Compound	Space group	Case	experimental value	Method	Remark	Calculated minimum direct energy gap [eV]
α-CdSO₄	-	-	-	B3LYP	-	5.44
ThOS	#129	at the r2SCAN geometry	band gap = 2.22 eV (single crystal, single-crystal optical absorption)	G₀W₀@PBE	-	2.50
wurtzite BeO	-	at the r2SCAN geometry	band gap = 10.59 eV (wurtzite)	r2SCAN with spin-orbit coupling	-	8.55
CsHoZnTe₃	#63	-	band gap = 2.12 eV (approximate value)	HSEsol	4f levels left out	2.02
otavite (CdCO₃)	#167	-	-	BEEF-vdW	-	3.68
B1 NaF	-	at the r2SCAN geometry	band gap = 11.5 eV	B3LYP	-	8.85
sulvanite Cu₃VS₄	-	-	-	OFR2	-	1.48
orthorhombic GeS	#62	cell and ions relaxed in r2SCAN+rVV10	smallest direct gap = 1.7 eV (single crystal, 20 K, photoreflectance)	B3LYP	-	2.24
antifluorite K₂Se	-	-	-	HSE06	-	3.10
BaSm₂Ti₄O₁₂	#6	-	-	RPBE	4f levels left out	2.36
Sr₂Si₅N₈	#31	at the r2SCAN geometry	optical gap = 4.4 eV (approximate, reflection spectrum)	G₀W₀@HSE06	-	5.45
h-YMnO₃	#185	-	optical gap = 1.28 eV (hexagonal, single crystal, 298 K, absorption edge)	PBE0	-	3.40
α-Cs3Sb2Cl9	P321	on the r2SCAN+rVV10 structure	Cs3Sb2Cl9 (orthorhombic beta phase, Pnma): optical gap = 2.86 eV (UV-vis absorption)	PBE0	-	3.66
α-InCl	P213	-	-	PBE0	-	3.57
filled skutterudite CeFe₄P₁₂	-	-	optical gap = 0.23 eV (filled skutterudite, optical)	vdW-DF-cx	-	0.54
pyrochlore AgSbO₃	-	-	band gap = 2.3 eV (powder, spectroscopic ellipsometry)	HSEsol	-	2.20
RbBa₂P₅O₁₅	#7	at the r2SCAN geometry	-	B3LYP	-	7.46
Cu₂ZnGeSe₄	#82	at the r2SCAN geometry	band gap = 1.38 eV (powder, diffuse reflectance)	r2SCAN0	-	1.88
Cs₂PdSe₈	#142	-	-	r2SCAN+D3	-	1.40
rock-salt LiCl	-	at the r2SCAN geometry	band gap = 9.5 eV (approximate, exciton absorption not clearly separated, optical absorption)	PBE0	-	8.50
Ca₄LaO(BO₃)₃	#8	-	-	revPBE+D3	-	4.62
orthorhombic AgNbO₃	#57	at the r2SCAN geometry	band gap = 2.8 eV (polycrystal, UV-vis absorption)	LAK	-	2.28
beta-Ga₂O₃	-	at the r2SCAN geometry	smallest direct gap = 4.9 eV (β, ARPES)	r2SCAN0	-	5.37
RbSc(SeO₃)₂	#186	at the r2SCAN geometry	optical gap = 4.9 eV (298 K, UV-vis diffuse reflectance)	G₀W₀@r2SCAN	-	7.33